Formula	Symmetry	System	Theory	Remark	Result	expt.
tetragonal Ti<sub>4</sub>Ca<sub>3</sub>BaO<sub>12</sub>	No. 123	-	r²SCAN	-	E<sub>f</sub>(V_O) at the surface 5.18 eV	-
SrAlGeH	P3m1	-	r²SCAN+rVV10	-	density 4.07 g/cm³; decomposition energy ΔE<sub>d</sub> (compound minus competing phases) -63 meV atom⁻¹; crystal binding energy relative to isolated atoms 3.65 eV atom⁻¹	-
orthorhombic SnO	No. 31	-	HSE	-	calculated VBM–CBM gap 2.1 eV	SnO (P4/nmm): band gap = 0.7 eV (indirect, optical absorption)
La2Pd2Al	C2/c	(101) surface	r²SCAN	-	electron work function 3.2 eV	-
monoclinic Mg<sub>5</sub>Li<sub>7</sub>	No. 12	-	r²SCAN+rVV10	-	average volume per atom 20 Å3/atom	-
tetragonal ThLa<sub>2</sub>O<sub>4</sub>Te	No. 123	-	r²SCAN	-	rigidity modulus 50 GPa; E 129 GPa	-
hexagonal Ni<sub>5</sub>GeSi	No. 185	-	r²SCAN	-	formation enthalpy -0.3 eV atom⁻¹	-
tetragonal ZnNi<sub>4</sub>La<sub>2</sub>Si<sub>3</sub>	No. 115	-	r²SCAN	-	density 6.75 g/cm³; decomposition energy ΔE<sub>d</sub> (compound minus competing phases) 6 meV atom⁻¹; crystal binding energy relative to isolated atoms 4.88 eV atom⁻¹; DOS at E<sub>F</sub> 0.55 per eV per atom	-
chalcopyrite SnZnP<sub>2</sub>	No. 122	(001) surface	r²SCAN	may be polar	E<sub>surf</sub> 1.1 J/m2	-
GaAlN2	Pna21	elements: metals	r²SCAN	-	formation energy of the most stable exchange antisite pair 0.03 eV	-
tetragonal CuAg<sub>7</sub>Ba<sub>8</sub>Te<sub>8</sub>F<sub>8</sub>	No. 119	-	r²SCAN+rVV10	-	average volume per atom 24 Å3/atom	-
wurtzite-derived MgGeN<sub>2</sub>	-	-	GGA-PBEsol	-	K<sub>0</sub> 154 GPa	-
tetragonal Al<sub>2</sub>ZnS<sub>4</sub>	No. 82	-	r²SCAN+rVV10	-	net magnetization 0.0 μB per atom	-
NdMnIrSi2	I-4m2	-	r²SCAN	-	density 8.70 g/cm³; decomposition energy ΔE<sub>d</sub> (compound minus competing phases) -43 meV atom⁻¹; DOS at E<sub>F</sub> 0.31 per eV per atom	-
tetragonal In<sub>4</sub>La<sub>9</sub>	No. 87	(321) surface	r²SCAN	-	E<sub>surf</sub> 0.8 J/m2	-
α-B2O3	P3121	-	r²SCAN	-	K<sub>0</sub> 51 GPa	B2O3 (Cmc21): bulk modulus = 169.9 GPa (XRD equation of state)
tetragonal Zn<sub>4</sub>TeSe<sub>2</sub>S	No. 121	-	HSE06+D3	-	net magnetization 0.0 μB per atom	-
orthorhombic Ni<sub>2</sub>Co<sub>2</sub>MgY	No. 44	-	r²SCAN	-	net magnetization 0.6 μB per atom	-
chalcopyrite InCuSe<sub>2</sub>	No. 122	O in an interstitial position	r²SCAN, against HSE06's band edges	-	defect acceptor level above the valence band edge 0.50 eV; deepest defect transition level, from the nearer of the VBM and CBM 0.25 eV	-
orthorhombic In<sub>2</sub>PbS<sub>4</sub>	No. 62	-	r²SCAN+rVV10	-	density 6.03 g/cm³; decomposition energy ΔE<sub>d</sub> (compound minus competing phases) -8 meV atom⁻¹; crystal binding energy relative to isolated atoms 3.71 eV atom⁻¹	In2PbS4 (monoclinic): density = 5.5 g/cm³
triclinic As<sub>16</sub>S<sub>17</sub>	No. 1	As-site Zr	r²SCAN+rVV10, against HSE06's band edges	-	donor depth below E<sub>c</sub> 1.65 eV; defect acceptor level above the valence band edge 1.30 eV; deepest defect transition level, from the nearer of the VBM and CBM 1.23 eV; defect PL peak position 0.88 eV; classical energy barrier to non-radiative capture at the defect 0.46 eV	-
rhombohedral CuRh<sub>4</sub>	No. 166	-	r²SCAN	-	average volume per atom 13 Å3/atom	-
orthorhombic RhAcSr	No. 62	-	r²SCAN	-	formation enthalpy -0.4 eV atom⁻¹	-
orthorhombic NiFe<sub>3</sub>P<sub>2</sub>	No. 26	(010) surface	PET-MAD, on structures that it relaxed and DFT didn't	on (010), next to Fe and Ni	dissociation barrier of adsorbed H<sub>2</sub>O (MLIP, on MLIP-relaxed structures) 0.56 eV; transition-state energy for H<sub>2</sub>O dissociation (MLIP energies and geometries) -0.20 eV; co-adsorption energy of neighbouring H<sub>2</sub>O fragments from a machine-learning interatomic potential at its own optimised geometries -1.14 eV	-